Calculated properties

tetragonal Al4 Nb1 Ru5 (P4/mmm) was studied in HSE06 hybrid DFT, where its volume equals 13.7 Å³/atom.
tetragonal Au1 Pd2 Zn3 (P4/mmm) (at 5 GPa) was studied in DFT (PBEsol), where its volume equals 13.9 Å³/atom.
tetragonal rutile VO2 (-0.75% biaxial strain in the (110) plane) was studied in DFT (PBEsol), where its volume equals 9.5 Å³/atom. Experimentally, unstrained VO2 (P42/mnm) has a volume of 9.77 Å³/atom (diffraction).
Within HSE06 hybrid DFT, tetragonal F2 Fe1 O2 Sr2 (I4/mmm) is found to have a volume of 14.9 Å³/atom.
Within r2SCAN meta-GGA, cubic Mo3 Pb1 (Pm-3n) is found to have a volume of 17.1 Å³/atom.
Ta2NbMo3 (R-3m) was studied in LAK, where its volume equals 18.0 Å³/atom.
BaCaTe2 (R3m) was studied in PBEsol+D3(BJ), where its volume equals 34.5 Å³/atom.
monoclinic Al2 O7 Si2 (C2/m) was studied in rev-vdW-DF2, where its volume equals 9.9 Å³/atom.
Within r2SCAN meta-GGA, CdZn3O4 (Pmm2) is found to have a volume of 12.8 Å³/atom.
Within DFT (PBEsol), BaSr3Pt4Ni4 (Pmm2) is found to have a volume of 18.0 Å³/atom.
Ba2SnS4 (Ama2) was studied in MACE-MPA-0 (machine-learned potential), where its volume equals 31.5 Å³/atom. Experimentally, Ba2SnS4 (Pna21) has a volume of 29.54 Å³/atom (diffraction).
Within MACE-MPA-0+D3(BJ) (machine-learned potential), tetragonal Be2 Cu1 Ga1 Se4 (I-42m) is found to have a volume of 19.2 Å³/atom.
IrPdCuGa (F-43m) (-2% biaxial strain in the (001) plane) was studied in PET-MAD-S 1.6 (machine-learned potential), where its volume equals 13.3 Å³/atom.
triclinic Ag1 Cl4 Cs2 I2 Li3 (P1) was studied in r2SCAN meta-GGA, where its volume equals 32.3 Å³/atom.
Within r2SCAN meta-GGA, tetragonal Al3 N2 Sb1 (I-4m2) is found to have a volume of 15.7 Å³/atom.
Within HSE06 hybrid DFT, orthorhombic O2 Ti1 V3 Zr2 (Imm2) is found to have a volume of 13.4 Å³/atom.